crystal, symmetry, case, functional, remark, result, lab value
Hf3Fe, Pm-3n, -, r2SCAN+rVV10, not the ground state, atomic volume 19 Å³/atom, -
Cu3Au-type PdCu3, -, -, PET-OMat-S (machine-learned potential), -, atomic volume 13 Å³/atom, volume = 12.56 Å³/atom (diffraction)
alpha-BiFeO3, -, -, r2SCAN, -, CBM effective mass 3.77 m₀, -
chalcopyrite ZnSnP2, -, (001) plane strained biaxially by -1%, r2SCAN, -, "theoretical direct gap Eg,dir 1.275 eV", "unstrained ZnSnP2 (I-42d): band gap = 1.66 eV (298 K, direct)"
Sc2VAsO8, "Amm2, no. 38", +2.25% biaxial (001) strain at constant perpendicular cell length, r2SCAN, -, optical absorption threshold at 10 per micron 4.050 eV; reflectivity R(λ = 589 nm) 12.48 %; refractive index n (λ = 589 nm) 2.092; optical extinction coefficient at a wavelength of 589 nm 0.000; refractive index n (λ = 193 nm) 2.093; optical extinction coefficient at a wavelength of 193 nm 0.988, -
Hf4CAs, I41md, -, optB86b-vdW, -, average DOS within approximately ±0.4 eV of the Fermi level 0.447 states/eV per atom, -
MnFe7B8, "Cm, no. 8", -, SCAN+rVV10, -, net magnetization 0.9 μB/atom, -
Ti4GaSiC2, "P-6m2, no. 187", in the Ti4CdSiC2 lattice, r2SCAN, -, mean distance to the closest neighbouring atom 2.303 Å; average nearest-neighbor distance at the 12-coordinate Ga site 2.997 Å, -